DFT results

According to r2SCAN meta-GGA, Co$_4$Cr$_2$P$_3$ (#174) (remark: the magnetic order is undecided) has a largest local moment of 2.67 μ_B, a J$_s$ of 0.33 T, a magnitude of the spin polarization at the Fermi level of 3 % and a magnetic energy difference ΔE = E$_{other}$ − E$_{FM}$ (lowest-energy other order) of -56 meV per magnetic atom. According to r2SCAN meta-GGA, FO$_3$SrV (#14) has an E$_f$ of -3.13 eV atom⁻¹. According to r2SCAN meta-GGA, In$_2$N$_3$Sc (#156) has an average volume per atom of 15.0 Å³/atom. At the r2SCAN+DMFT at 600 K with J = 1 eV and a fixed double counting, paramagnetic level, B$_2$CoMn (#26) (j: 1.0, double counting: fixed, bands: r2scan, kelvin: 600) shows a paramagnetic DMFT band gap of 0.0 eV, a maximum persistent local magnetic moment along one axis in the paramagnetic state (DMFT) of 1.55 μ_B and a largest equal-time local moment along one axis in DMFT of 2.45 μ_B. According to r2SCAN meta-GGA, N$_2$SnZn (#26) has a bulk modulus of 153 GPa. At the r2SCAN+rVV10 level, Cu$_3$In$_2$Sb$_4$ (#140) shows an average volume per atom of 20.7 Å³/atom. At the r2SCAN meta-GGA level, the (10$\bar{1}$7) surface plane of AgO$_2$Sc (#166) shows a specific surface energy of 0.59 J m⁻². According to r2SCAN+rVV10, B$_2$H$_2$O$_5$Sr (#4) has a modulus of rigidity (G) of 53 GPa and a Young's modulus of 133 GPa. At the r2SCAN meta-GGA level, La$_3$Ru$_7$ (#2) (remark: the magnetic order is undecided) shows a largest local moment of 0.44 μ_B, a J$_s$ of 0.00 T, a magnitude of the spin polarization at the Fermi level of 0.00 % and a magnetic energy difference ΔE = E$_{other}$ − E$_{FM}$ (lowest-energy other order) of -2 meV per magnetic atom. According to r2SCAN+rVV10, Ba$_2$BiLiO (#123) has an average volume per atom of 27.7 Å³/atom. According to r2SCAN meta-GGA, Cu$_3$Ni$_2$Pd$_3$ (#99) (remark: the magnetic order is undecided) has a largest local moment of 0.89 μ_B, a J$_s$ of 0.00 T, a magnitude of the spin polarization at the Fermi level of 0.00 % and a magnetic energy difference ΔE = E$_{other}$ − E$_{FM}$ (lowest-energy other order) of -1 meV per magnetic atom. According to r2SCAN meta-GGA, AsMnNi (#62) has a modulus of rigidity (G) of 40 GPa and a Young's modulus of 108 GPa. At the r2SCAN meta-GGA level, monoclinic Ba₂Sm₂MnFe₂ScO₁₁ (P2₁) (remark: 4f moments left out) shows a net magnetic moment μ of 0.00 μ_B/atom. At the r2SCAN+rVV10 level, B2SeS2 (I-42d) shows an average volume per atom of 19.2 Å³/atom. At the r2SCAN meta-GGA level, Bi$_5$Ca$_3$LaMn (#38) shows a density of 7.00 g cm⁻³, a formation energy with respect to competing phases of 63 meV/atom, a cohesive energy of the solid of 3.26 eV atom⁻¹ and a density of states at the Fermi level of 0.34 per eV per atom. Experimentally, ClN2S3 (Pbca) has a volume of 19.44 Å³/atom (diffraction). According to r2SCAN+rVV10, ClN$_2$S$_3$ (#12) has an average volume per atom of 18.7 Å³/atom.